r2SCAN+rVV10 predicts that W$_{14}$TaMo (I$\bar{4}$2m) has a density of states within about 0.4 eV of the Fermi level of 0.390 states/eV per atom.
DFT-LDA gives L12 TaCo$_{3}$ (Pm$\bar{3}$m) a density of states within about 0.2 eV of the Fermi level of 1.037 states/eV per atom and a mean Fermi velocity of 2.526 10⁵ m/s.
r2SCAN+D3(BJ) gives a sheet of MoReS4 (Cc) (1 layer) a mean distance to the nearest neighbour of 2.377 Å, a height between the outermost atoms of 3.235 Å, a lattice constant a of 5.452 Å and a lattice constant b of 6.380 Å.
PET-OMat-S (machine-learned potential) predicts that the (100) surface of Y$_{2}$ScInN$_{4}$ (I4/mmm) (thickness t = 7.2 Å) has a surface energy of 0.9 J/m2.
DFT-LDA gives an ultrathin sheet of rhombohedral WS$_{2}$ (thickness of 2 layers) a calculated band gap of 1.4 eV. Measurements on WS2 (R3m) find an optical gap of 2.0 eV (nanostructure, 1 layer, 295 K, photoluminescence).
DFT (PBEsol) gives CuAu-ordered InGaSb$_{2}$ a volume of 31 Å³/atom.
PET-OMat-S+D3(BJ) (machine-learned potential) predicts that Sn3S2Se4 (R3) has an elastic constant C44 of 8.50 GPa and a Poisson's ratio (Hill average) of 0.272.
hybrid DFT (HSE06) predicts that Al$_{2}$PSb (R3m) has a calculated band gap of 1.1 eV.
DFT (PBE) gives In at the Sn position (InSn) (site 2 of 4) in Sn$_{2}$Ge$_{2}$C (Cm) (x_In = 25%) a density of states within about 0.4 eV of the Fermi level of 0.149 states/eV per atom.
DFT (r2SCAN) gives AlBN2 (P-4m2) a calculated widest gap near the Fermi level of 3.608 eV and a calculated gap between filled and empty levels of 3.608 eV.
PBE0@PBE predicts that an ultrathin sheet of Sn$_{2}$Ge$_{2}$SeS$_{3}$ (remark: doubtful) has an ionization potential of 5.3 eV.
DFT-LDA gives CaCdSi$_{2}$O$_{6}$ (C2/c) an electron effective mass of 0.43 m_e.
HSE06@PBE gives the (100) surface of MgSiO$_{3}$ (C2/m) (thickness t = 5.2 Å) an electron affinity of 3.0 eV.
DFT (PBE) gives the (010) surface of AlGa5As6 (Cm) (18.3 Å film) an ionization potential of 5.0 eV.
RPBE predicts that the (001) surface of MnSe (Fm$\bar{3}$m) (thickness t = 13.1 Å) (remark: not the ground state) has a magnetic moment of 2.2 μB/atom.
r2SCAN+rVV10 predicts that a neutral missing Zn atom (v_Zn) (next to 1 S and 3 Se) in trigonal SSeTeZn3 (P3m1, trigonal) (simulation box of 36 atoms) (remark: doubtful: the moment doesn't fit the electron count, so bands are partly filled on this k-mesh) has a net spin moment of the cell of 0.653 μB and a largest spin moment on one atom of 0.075 μB.